- BeZn2S2Te (Imm2): r²SCAN+D3(BJ) (remark: doubtful: it includes the strain energy of another functional's geometry) energy of formation -0.82 eV per atom
- PtSnS4 (P3m1, no. 156): GGA-PBEsol (remark: doubtful: it includes the strain energy of another functional's geometry) energy of formation -0.41 eV per atom
- AlAgSeS (I212121, no. 24): LDA energy of formation -0.73 eV per atom
- Au2Zr (I4/mmm, no. 139): SCAN (remark: doubtful: it includes the strain energy of another functional's geometry) energy of formation -0.82 eV per atom
- HGaO2 (Pnnm, no. 58): r²SCAN energy of formation -1.72 eV per atom [measured: HGaO2 (Pnma): formation enthalpy = -705.1 kJ/mol (powder, from solubility measurements and heat-capacity entropy)]
- Pt5CoGeSi5 (Pm, no. 6): GGA-PBEsol (remark: doubtful: it includes the strain energy of another functional's geometry) energy of formation -0.61 eV per atom
- Zn8FeMgO10 (P1, no. 1): PBE+U energy of formation -1.87 eV per atom
- BiCuSbCl (P3m1, no. 156): PBE+D3(BJ) energy of formation -0.12 eV per atom
- YScN2 (R-3m, no. 166): LDA (remark: doubtful: it includes the strain energy of another functional's geometry) energy of formation -2.42 eV per atom
- Sr2ZrHfO6 (Amm2): GGA-PBE (remark: doubtful: it includes the strain energy of another functional's geometry) energy of formation -3.27 eV per atom
- InB3P4 (P-43m, no. 215): GGA-PBEsol energy of formation 0.03 eV per atom
- Sr2ZrSnO6 (Fm-3m): AM05 (remark: doubtful: it includes the strain energy of another functional's geometry) energy of formation -2.88 eV per atom
- W3Ru (Pm-3n): MACE-MPA-0 (machine-learned potential) energy of formation 0.07 eV per atom
- AgNS3 (R3c): SevenNet-l3i5 (machine-learned potential) energy of formation 0.42 eV per atom
- Sn6LaLu (P4/mmm, no. 123): GGA-PBEsol (remark: doubtful: it includes the strain energy of another functional's geometry) energy of formation -0.51 eV per atom
- Na2PO8I (P3, no. 143): GGA-PBEsol (remark: doubtful) energy of formation -1.08 eV per atom
- Sn11VO24 (Pmm2): GGA-PBE energy of formation -1.53 eV per atom
- Cd2OSe (R-3m): revPBE energy of formation -0.62 eV per atom
- ScLaO3 (P3m1, no. 156): LDA (remark: doubtful: it includes the strain energy of another functional's geometry) energy of formation -3.66 eV per atom
- In4PAs3 (Pc, no. 7): LDA (remark: doubtful: it includes the strain energy of another functional's geometry) energy of formation -0.21 eV per atom
- CoTiSi (P-62m, no. 189): GGA-PBEsol energy of formation -0.86 eV per atom
- CuPt-ordered Ga2AsSb (R3m, no. 160): SevenNet-l3i5 (machine-learned potential) energy of formation -0.22 eV per atom
- AlAgNCl (R3m, no. 160): r²SCAN+D4 (remark: doubtful: it includes the strain energy of another functional's geometry) energy of formation 0.11 eV per atom
- β-MoGe2: MS2 energy of formation -0.26 eV per atom